antiperovskite SnCa3O was studied in PBE, where its cell parameter a equals 4.838 angstrom, its crystal density equals 3.738 g cm⁻³, its mean distance to the closest neighbouring atom equals 2.620 angstrom, its d_min(O–first shell) equals 2.419 angstrom and its first-shell O bond distance (max.) equals 2.419 angstrom. In the lab, it shows a = 4.834 Å (diffraction).

Within PBEsol, SnPI in Cm, monoclinic (+3.38% shear strain between [010] and [001]) is found to have a m_h* (harmonic average over directions) of 0.607 m_e, an elastic strain energy of 1.808 meV atom⁻¹ and a σ_shear of 0.566 GPa.

Within PET-OMat-S (machine-learned potential), intermetallic Fe4PtNi3 in I4/mmm, tetragonal (remark: without LO-TO splitting) is found to have a maximum zone-center phonon frequency (no LO-TO splitting) of 293 cm-1.

ordered Mg0.5Zn0.5O in P3m1, trigonal (+0.8% uniaxial strain along [0001]) was studied in PET-OMat-S (machine-learned potential), where its volume equals 12.3 A^3/atom.

La3ScN (lanthanum scandium nitride) in Pm-3m, cubic was studied in MACE-MPA-0 (machine-learned potential), where its G_VRH equals 29.99 GPa, its Young's modulus E in the Hill approximation equals 74.79 GPa, its elastic stiffness c11 equals 79.05 GPa, its elastic stiffness c12 equals 34.39 GPa and its elastic stiffness c44 equals 36.53 GPa.

Within PBE, a nanosheet of molybdenum ditelluride (MoTe2) (+0.5% biaxial strain in its plane) is found to have an elastic strain energy of 0.628 meV atom⁻¹ and an average in-plane stress (tensile positive) of 0.519 N/m.

Within r²SCAN, In4GaAs2P3 in I-4m2 is found to have a theoretical band gap of 0.69 eV.

Within PBEsol, B3 beryllium telluride is found to have a G_VRH of 40.68 GPa, a Young's modulus E in the Hill approximation of 99.64 GPa, an elastic stiffness c11 of 99.90 GPa, an elastic stiffness c12 of 40.49 GPa and an elastic stiffness c44 of 50.22 GPa. Experimentally, BeTe (F-43m) has a C11 of 89 GPa (film, Raman frequencies of folded acoustic phonons).

Within PBE+D3(BJ), BiNbC2 (bismuth niobium carbide) in P3m1, trigonal is found to have an electronic DOS in a window of about ±0.4 eV centered on the Fermi energy of 0.354 states/eV per atom.

ScIn2GaO6 in R3 was studied in PBE, where its B_0 equals 165 GPa.

Within PBEsol, NiAs-type manganese telluride (spins alternating (10-10) planes) is found to have an electronic DOS in a window of about ±0.4 eV centered on the Fermi energy of 0.510 states/eV per atom, a largest local spin magnetic moment μ_spin of 4.169 μB and an energy difference ΔE with respect to the ferromagnetically initialised state of -32.69 meV per Mn atom. Measurements on MnTe (NiAs type, P63/mmc) find an ordered moment of 5 μB (for Mn).

Within PBE, La2RuCuSb4 (lanthanum ruthenium copper antimonide) in P-4m2, tetragonal (-0.5% biaxial strain in the (100) plane) is found to have a net magnetic moment μ of 0.04 Bohr magnetons per atom.

MgC2 in C2/c was studied in PBEsol, where its theoretical lowest direct bandgap equals 3.383 eV.

Ge2InSbTe5 in P-3m1, trigonal was studied in LDA (remark: doubtful: it includes the strain energy of another functional's geometry), where its ΔH_f equals -0.12 eV/atom.

Pt3TiSSe7 in P3m1, trigonal (-2.4% biaxial strain in the (11-20) plane) was studied in PBE+D3(BJ), where its cell parameter a equals 3.644 angstrom, its unit cell dimension c equals 19.91 angstrom, its crystal density equals 8.675 g cm⁻³, its mean distance to the closest neighbouring atom equals 2.486 angstrom, its d_min(Ti–first shell) equals 2.441 angstrom and its first-shell Ti bond distance (max.) equals 2.621 angstrom.

OsPbPAs in P3m1, trigonal was studied in PBEsol, where its electronic DOS in a window of about ±0.2 eV centered on the Fermi energy equals 0.624 states/eV per atom and its Fermi velocity averaged over the Fermi surface equals 4.665 10⁵ m/s.

Within PBEsol, GdAgOSe in I41md is found to have a largest local spin magnetic moment μ_spin of 6.755 μB.

Within PBEsol, intermetallic RuCo in P3m1, trigonal (+2% biaxial strain in the (0001) plane, other dimensions held) is found to have a mean distance to the closest neighbouring atom of 2.517 angstrom, a d_min(Co–first shell) of 2.447 angstrom and a first-shell Co bond distance (max.) of 2.667 angstrom.

potassium hexachlorotellurate (K2TeCl6) in Fm-3m, cubic (at 1 GPa) was studied in HSEsol, where its theoretical lowest direct bandgap equals 3.339 eV.

Within PET-OMat-S (machine-learned potential), LiLaCdSb2 (lithium lanthanum cadmium antimonide) in Pmmm, orthorhombic (remark: without LO-TO splitting) is found to have a maximum zone-center phonon frequency (no LO-TO splitting) of 325 cm-1.

Within PBE, BaZrAl4Ge4 (barium zirconium aluminum germanide) in P2/m, monoclinic (-1.5% biaxial strain in the (001) plane) (remark: doubtful) is found to have an elastic strain energy of 2.672 meV atom⁻¹.

Ni2WO6 (nickel tungsten oxide) in P4_2/mnm, tetragonal was studied in PBE+U, where its theoretical E_g sampled on the k-grid (possibly larger than the full-zone gap, set to 0 when less than 0.1 eV) equals 0.00 eV.

ordered In0.5Ga0.5Se0.5Te0.5 in P4_2/mcm, tetragonal was studied in PBEsol, where its crystal density equals 6.174 g cm⁻³, its mean distance to the closest neighbouring atom equals 2.726 angstrom, its cell parameter a equals 8.065 angstrom and its unit cell dimension c equals 6.469 angstrom.

Within PBE, a nanosheet of GaSbTe3 (remark: doubtful) is found to have a work function Φ of 4.79 eV.